First-principles data

Within LDA, tetragonal SnSb2Te4 (space group No. 119) (-1% [001] uniaxial strain) is found to have a calculated E_gap of 0.00 eV.
Within PBE, tetragonal HfBa2O4 (space group No. 139) is found to have a calculated E_gap of 3.45 eV.
trigonal Cd4SSe2Te (space group No. 156) was studied in HSE06, where its calculated E_gap equals 0.91 eV.
tetragonal aluminum orthoniobate (AlNbO4) (space group No. 115) was studied in PBEsol0, where its calculated E_gap equals 4.34 eV.
6H-carborundum (shear strain of +1.8% between the [11-20] and [0001] directions) was studied in HSE06@PBE, where its calculated E_gap equals 2.90 eV. Experiment gives unstrained SiC (6H, P63mc) a band gap of 3.0 eV (300 K).
hexagonal SnSSe (space group No. 187) (in the MoSSe lattice) was studied in PBEsol, where its calculated E_gap equals 0.00 eV. Experiment gives SnSSe (alloy, P-3m1) a band gap of 1.59 eV (nanostructure, diffuse reflectance).
Within PBE0@PBE, a two-dimensional structure of gallium monoselenide (GaSe) (ε_biax = +1.6% in plane) is found to have a calculated E_gap of 3.25 eV.
YMg3Si2 (space group P6/mmm) (at 1.5 GPa) was studied in LDA, where its calculated E_gap equals 0.00 eV.
wurtzite HgSe (space group P63mc) (on the lattice of CdSe) was studied in HSEsol, where its calculated E_gap equals 0.00 eV. Experiment gives unstrained HgSe (F-43m) a band gap of 0.0 eV (zero-gap material).
orthorhombic PtIrMoW (space group No. 25) was studied in PW91, where its calculated E_gap equals 0.00 eV.
Within PBEsol, rhombohedral CdNiMn2Sb2 (space group No. 160) is found to have a calculated E_gap of 0.00 eV.
Within PW91, a sheet of Zr3Cl4F2 (-1.5% uniaxial strain in its plane, at right angles to a shortest lattice vector) is found to have a calculated E_gap of 1.12 eV.
hexagonal manganese monoselenide (MnSe) (space group No. 194) (in the MnTe lattice) was studied in MS2, where its calculated E_gap equals 0.00 eV. Experiment gives unstrained MnSe (NaCl type, Fm-3m) a band gap of 2.5 eV.
Within PBEsol, tetragonal Co2Fe3V3 (space group No. 115) (under biaxial strain of +0.5% in the (001) plane) is found to have a calculated E_gap of 0.00 eV.
LuBiAl2O6 (space group R3) (+2.4% biaxial strain in the (0001) plane, other dimensions held) was studied in mBJ, where its calculated E_gap equals 3.92 eV.
Within r2SCAN, rhombohedral ordered AlAs0.5Sb0.5 (space group No. 160) is found to have a calculated E_gap of 0.94 eV.
Within WC, tetragonal FeRuY2Si2 (space group No. 115) is found to have a calculated E_gap of 0.00 eV.
Within revPBE, half-Heusler MnIrSb is found to have a calculated E_gap of 0.00 eV.
Within HSE06@PBE, cubic bismuth tin oxide (under 4.5 GPa pressure) is found to have a calculated E_gap of 3.84 eV. In the lab, Bi2Sn2O7 (phase not stated) at ambient pressure shows an optical gap of 2.75 eV (Tauc plot, hydrothermal powder, UV-vis diffuse reflectance).
cubic V4CN3 (space group No. 221) was studied in PBE, where its calculated E_gap equals 0.00 eV.
Within PW91, a two-dimensional structure of ordered In0.5Ga0.5Te is found to have a calculated E_gap of 1.32 eV.
monoclinic Mo7Nb (space group No. 12) was studied in RPBE, where its calculated E_gap equals 0.00 eV.
Within PBEsol, K2Si4O9 (space group P-1) is found to have a calculated E_gap of 4.55 eV.
Within HSE06, Ce2ZrO6 (space group P-3m1) (+1.6% biaxial strain in the (0001) plane, other dimensions held) is found to have a calculated E_gap of 3.16 eV.